PbHfO3 in I4/m; HSE06; volume 17.4 Å3/atom [measured: PbHfO3 (Pbam): volume 14.12 Å³/atom (diffraction)]
FeSbTe in P2_1/c; a search for surface states (r2SCAN, from the crystal's gap and with no slab) (remark: with no slab calculated); calculated E_g(surface, semilocal) 0.00 eV